First-principles data

* VRhZn (P4/nmm), -1% biaxial strain in the (001) plane: HSE06 average volume per atom 13.4 Å^3/atom
* Cs2LiRhF6 (P-3m1, trigonal): optB88-vdW bulk elastic modulus 34 GPa
* K2HfCl2Br4 (C2/m, monoclinic): r²SCAN mean bond length between the K site and its 11 nearest neighbours 3.647 angstrom
* ScSi2 (Cmcm): r²SCAN crystallographic density Dx 3.329 g/cc, mean nearest-neighbour distance 2.573 angstrom, unit-cell parameter a 3.749 angstrom, lattice constant b 14.66 angstrom, cell parameter along the c axis 3.670 angstrom, mean bond length between the Si site and its 8 nearest neighbours 2.712 angstrom
* Ca2LaTaO6 (R-3), -1.6% biaxial strain in the (0001) plane: PBEsol lowest Γ-point phonon frequency excluding acoustic modes (imaginary reported as negative) 116.5 cm^-1, average high-frequency dielectric constant 4.437, directionally averaged long-wavelength refractive index 2.106, signed birefringence (nε − nω) 0.010
* silica (Ibam, orthorhombic): r²SCAN unit-cell parameter a 4.849 angstrom, lattice constant b 10.77 angstrom, cell parameter along the c axis 8.929 angstrom, crystallographic density Dx 2.568 g/cc, mean nearest-neighbour distance 1.609 angstrom, mean separation ⟨d⟩ between silicon and its 4 closest neighbors 1.612 angstrom; vs lab value: SiO2 (amorphous, fused quartz fiber): density 2.2 g/cm³
* Ti2Al2CN (Imm2, orthorhombic): HSE06 enthalpy of formation -0.60 eV/atom
* CdInAlSe3Te (P1, triclinic): PBEsol polycrystalline transverse sound velocity 1.817 km s⁻¹, Debye temperature from elastic constants 198.0 K
* barium disilicide (P63/mmc, hexagonal): HSE06 calculated bandgap 0.00 eV; vs lab value: BaSi2 (orthorhombic, BaSi2 type, Pnma): band gap 1.3 eV (300 K, indirect; one of two listed values)
* In3ScO6 (R-3, rhombohedral): MACE-MPA-0 (machine-learned potential) lowest Γ-point phonon frequency excluding acoustic modes (imaginary reported as negative) 90.23 cm^-1
* Zn6S2TeSe3 (P1), +1.5% uniaxial strain along [001]: MACE-MPA-0 (machine-learned potential) average volume per atom 23.5 Å^3/atom
* CsLi2F3 (Immm, orthorhombic), constrained to the RbLi2F3 lattice: r²SCAN lowest Γ-point phonon frequency excluding acoustic modes (imaginary reported as negative) 129.9 cm^-1, average high-frequency dielectric constant 2.394, directionally averaged long-wavelength refractive index 1.547
* SrCa3Pt (Pm-3m, cubic): HSE06 (remark: doubtful: it includes the strain energy of another functional's geometry) enthalpy of formation -0.47 eV/atom
* Li2Nb2Se3O (P3m1): MACE-MPA-0 (machine-learned potential) enthalpy of formation -1.18 eV/atom
* Ca4Cl5F3 (Pm): PBEsol effective mass of electrons 0.98 m_0
* NbTaCo (Imma, orthorhombic): MACE-MPA-0 (machine-learned potential) enthalpy of formation -0.09 eV/atom
* hafnium silicate (F-43m, cubic): HSE06 (remark: doubtful: two programs disagree under PBEsol) calculated minimum direct energy gap 6.359 eV
* LaPdSb (F-43m, cubic): r²SCAN bulk elastic modulus 83 GPa
* BeZn3SeTeS2 (Pmm2): r²SCAN average volume per atom 20.9 Å^3/atom
* trigonal selenium, -0.75% [1-100] uniaxial strain: MACE-MPA-0+D3(BJ) (machine-learned potential) lowest Γ-point phonon frequency excluding acoustic modes (imaginary reported as negative) 84.44 cm^-1
* Mo3Rh2Co (P-6m2, hexagonal): mBEEF average volume per atom 13.8 Å^3/atom
* Hf2N2O (C2/m, monoclinic): r²SCAN average volume per atom 13.5 Å^3/atom
* PtNiGeSi (Pmm2, orthorhombic), 5 GPa: SOGGA calculated bandgap 0.00 eV
* HfNbTi2C4 (Cmmm, orthorhombic): r2SCAN+SOC average volume per atom 11.0 Å^3/atom
* W2Mo4C5Si (P3m1, trigonal): PET-OMat-S (machine-learned potential) bulk elastic modulus 316 GPa
* GaAsS4 (I-4), at 1.5 GPa: r²SCAN volumetric change -6.104 %
* Hf3TeSe8 (R-3m, rhombohedral): r2SCAN+rVV10 average volume per atom 26.6 Å^3/atom
* Ba6SrCa2Zn3 (Cmm2, orthorhombic), (001) in-plane biaxial strain of +3%: HSE06 calculated bandgap 0.00 eV
* KNa2P (Pmmn): LDA lowest Γ-point phonon frequency excluding acoustic modes (imaginary reported as negative) 57.30 cm^-1
* TaW3CN3 (Pmm2, orthorhombic), constrained to the VW3CN3 lattice: r2SCAN-L electronic density of states near the Fermi level (within about 0.2 eV) 0.367 states/eV per atom
* ordered In0.5Al0.5P (P-4m2, tetragonal), (100) in-plane biaxial strain of -3%: PBEsol calculated bandgap 0.85 eV; vs lab value: In0.5Al0.5P (alloy, F-43m): smallest direct gap 2.61 eV (film, 6e+17 carriers per cm³, p-type cladding layer in laser structure, photoreflectance)
* CuAl2-type AgIn2: HSE06 average volume per atom 22.7 Å^3/atom; vs lab value: volume 22.17 Å³/atom (diffraction)